DFT-r2SCAN predicts that BaAu2Ga2 (Pnma) has a volume per atom of 23.0 A^3/atom.
In the lab, LaNbO4 (C2/c) shows a volume of 13.95 Å³/atom (diffraction). DFT-HSE06 gives LaNbO4 (lanthanum niobate) (P2_1/c) a volume per atom of 13.7 A^3/atom.
DFT-HSE06 predicts that glaucochroite (CaMnSiO4) has a volume per atom of 12.8 A^3/atom.
DFT-r2SCAN predicts that Ba2Cu2Cd2S5 (C2/m) has a volume per atom of 23.3 A^3/atom.